MACE-MPA-0 (machine-learned potential) predicts that B2 NiAl (Pm-3m) has an average volume per atom of 12 Å³ per atom. Experiment gives it a volume of 11.96 Å³/atom (diffraction). LAK predicts that ordered Ga₁.₅Al₀.₅PBi (Amm2) has an average volume per atom of 27 Å³ per atom. PBEsol gives CsCuSnN2 (P-4m2) an average volume per atom of 20 Å³ per atom. PBE predicts that Li2NiMn3O8 (R-3m) (remark: not the ground state) has an average volume per atom of 10 Å³ per atom. PET-OMAD-S (machine-learned potential) gives PdSi (F-43m) an average volume per atom of 19 Å³ per atom. In experiments on PdSi (Pnma), the volume is 14.51 Å³/atom (diffraction). PBEsol gives NiSi₂ (Fm-3m) an average volume per atom of 13 Å³ per atom. In experiments on it, the volume is 13.17 Å³/atom (diffraction). PBE gives TiNb₃Ru₈Al₄ (R-3m) ((0001) biaxial strain, ε = +2.4%) an average volume per atom of 15 Å³ per atom. PBE predicts that hexagonal Na₃Sb (P6₃/mmc) has an average volume per atom of 30 Å³ per atom. As measured, it has a volume of 29.48 Å³/atom (diffraction). revPBE+D3(BJ) predicts that layered hexagonal AlN (P6₃/mmc) has an average volume per atom of 9 Å³ per atom. Experiment gives AlN (P63mc) a volume of 10.43 Å³/atom (diffraction). r2SCAN gives Ba3LaBi2 (Immm) an average volume per atom of 43 Å³ per atom. PBE predicts that Sr₂TiRuO₆ (I4/m) ((100) biaxial strain, ε = -0.5%) has an average volume per atom of 12 Å³ per atom. MACE-MPA-0 (machine-learned potential) gives ordered Sn₀.₅Ge₀.₅Se₀.₂₅S₀.₅Te₀.₂₅ (Pm) (Pm chemical order, 67% hetero-pairs) an average volume per atom of 27 Å³ per atom. MACE-MPA-0 (machine-learned potential) predicts that Fe₉AuSn₂ (Cmmm) has an average volume per atom of 14 Å³ per atom. MEAM (force field) gives NiPt (R-3m) ((0001) biaxial strain, ε = +1%) an average volume per atom of 13 Å³ per atom. PBE predicts that AuTe₂Cl (Cmcm) (uniaxial strain ε = -0.5% along [100]) has an average volume per atom of 28 Å³ per atom. When unstrained AuTe2Cl (Cmcm) is measured, the volume is 26.16 Å³/atom (diffraction). PET-OMat-S (machine-learned potential) predicts that LaRu₂Ge₂ (I4/mmm) (pressurized to 8 GPa) has an average volume per atom of 18 Å³ per atom.